Simulation summary

ZrNbVN3 (Cm) was studied in PET-OMAD-S (machine-learned potential), where its compression modulus equals 274 GPa.
GaVO4 (I-4, tetragonal) was studied in hybrid DFT (HSE06), where its length of lattice vector c equals 8.058 angstrom, its D_calc equals 2.458 g/cm^3, its ⟨d_NN⟩ equals 1.712 angstrom, its d_min(V–first shell) equals 1.691 angstrom and its longest V bond length in the first coordination shell equals 1.691 angstrom.
CuInSiS4 (I-4, tetragonal) (-0.5% (001) biaxial strain) was studied in hybrid DFT (HSE06), where its calculated energy gap equals 2.8 eV.
Ba2Ca2SbTe2Cl (I4/mmm) was studied in DFT (r2SCAN) (remark: doubtful), where its electron effective mass equals 0.40 m₀.
Within DFT (PBEsol), Al2SSe2 (Imm2) is found to have an electron effective mass of 0.37 m₀.
MgLiVO4 (Cmcm) was studied in hybrid DFT (HSE06), where its average volume per atom equals 11 A^3/atom. In the lab, it shows a volume of 10.80 Å³/atom (293 K, diffraction).
Within SevenNet-l3i5 (machine-learned potential), YMoGa (P4/nmm, tetragonal) (remark: doubtful: it relaxed to a cell whose proportions differ from the given one's by over 8%) is found to have an average volume per atom of 21 A^3/atom.
Within DFT (r2SCAN), Zr2Nb (I4/mmm, tetragonal) is found to have an average volume per atom of 21 A^3/atom.